Simulation summary

With GGA-PBEsol, we obtain for ZrTi2Nb6 [Fmmm] (remark: doubtful: it relaxed to a cell whose proportions differ from the given one's by over 8%) a volume of 17.8 Å³/atom. Calculations on GeH3Cl [Cmc21] (at 6 GPa) with PET-OMat-S+D3(BJ) (machine-learned potential) yield a volume of 11.8 Å³/atom. Experiment gives BeO (P63mc) a volume of 6.90 Å³/atom (diffraction). Calculations on BeO [Fm-3m] with r2SCAN meta-GGA yield a volume of 5.9 Å³/atom. With PET-OMat-S (machine-learned potential), we obtain for tetragonal CdZn₂S₂Se [I4̄m2] (pressure: 2 GPa) a volume of 22.5 Å³/atom.